tetragonal SrSiP2 in I-42d, tetragonal by HSEsol => volume per atom 22 Å3/atom
rhombohedral Pd2Ta5Mo2N6 in R3m, rhombohedral by r2SCAN+rVV10 => volume per atom 12 Å3/atom
orthorhombic NaTl3Ag2Mg2Hg2S10 in C222, orthorhombic by DFT (r2SCAN) => volume per atom 25 Å3/atom
rhombohedral KTi4O3N2 in R-3m, rhombohedral by r2SCAN+rVV10 => volume per atom 11 Å3/atom
orthorhombic MoReIr2 in Pmm2, orthorhombic by DFT (r2SCAN) => volume per atom 14 Å3/atom
orthorhombic osmium sesquisilicide (Os2Si3) in Pbcn, orthorhombic by DFT (r2SCAN) => volume per atom 14 Å3/atom [experimental value: volume 13.74 Å³/atom (diffraction)]
tetragonal Ir4Zn2Al3 in I4/mmm, tetragonal by DFT (r2SCAN) => volume per atom 13 Å3/atom
CaTi2O5 in P21 by hybrid DFT (HSE06) => volume per atom 11 Å3/atom
orthorhombic PoTe2 in Pnnm, orthorhombic by r2SCAN+rVV10 => volume per atom 39 Å3/atom
triclinic Lu7MgW4O24 in P1, triclinic by r2SCAN+U => volume per atom 12 Å3/atom
UB4O8 in C2/c by hybrid DFT (HSE06) => volume per atom 9 Å3/atom
RhSbSe in P213 by r2SCAN+rVV10 => volume per atom 20 Å3/atom